Simulation summary

DFT-r2SCAN predicts that tetragonal SrRuZnP₂ in P4/nmm, no. 129 has a shear modulus of 30 GPa and a Young's modulus of 79 GPa.
r2SCAN+rVV10 predicts that Ir3Sb2Te4 in P21/c has a formation energy of -0.38 eV/atom.
DFT (LDA) gives zircon-type LaVO₄ (compare: elements) a volume in LDA of 14.52 Å³ per atom and a formation energy in LDA of -3.316 eV per atom. Experimentally, LaVO4 (P21/c) has a volume of 13.90 Å³/atom (293 K, diffraction).
r2SCAN+rVV10 gives rhombohedral KNiSe₂ in R3̄m, no. 166 a density of 4.84 g/cm³, an energy above competing phases of 100 meV/atom, a cohesive energy of 3.47 eV/atom and a states at Fermi level of 0.55 per eV per atom.
DFT-r2SCAN gives Mn2GeRuO6 in R3 a volume of 10.5 Å³/atom.
DFT-r2SCAN gives cubic ScMoReOs in F4̄3m, no. 216 a formation energy of -0.18 eV/atom.
DFT-PBE gives rhombohedral CsBiF₆ in R3̄, no. 148 a volume of 21.4 Å³/atom. Experiment gives it a volume of 18.78 Å³/atom (diffraction).
DFT-r2SCAN gives NaAlH4 in I41/a a volume of 11.3 Å³/atom. Measurements on it find a volume of 11.92 Å³/atom (diffraction).
DFT-PBE predicts that monoclinic Na₅LiO₃ in C2/m, no. 12 has a volume of 14.1 Å³/atom.
DFT-r2SCAN gives cubic BaLaScHfO₆ in F4̄3m, no. 216 a formation energy of -3.63 eV/atom.
DFT-r2SCAN gives triclinic LuHf₂TaO₈ in P1, no. 1 a formation energy of -3.63 eV/atom.
G0W0 from HSE06 gives orthorhombic Fe₂CrO₄ in Imma, no. 74 (start: HSE06) a band gap by G0W0 from HSE06 of 1.90 eV, a least direct gap within one spin by G0W0 from HSE06 of 3.36 eV, a splitting of the conduction edge between the spins by G0W0 from HSE06 of 1.77 eV and a splitting of the valence edge between the spins by G0W0 from HSE06 of 1.46 eV.
r2SCAN+D4 gives rhombohedral WTeSe in R3m, no. 160 a calculated least direct gap of 1.47 eV.
HSEsol predicts that tetragonal ordered Mg₀.₈Cd₀.₂S in I4/mmm, no. 139 has a calculated band gap of 2.18 eV.
r2SCAN+D4 gives tetragonal As₈S₁₆ in P4, no. 75 a density of 2.14 g/cm³.
DFT-r2SCAN predicts that tetragonal ScTiGe in I4/mmm, no. 139 (no spin) has a volume of 18.5 Å³/atom.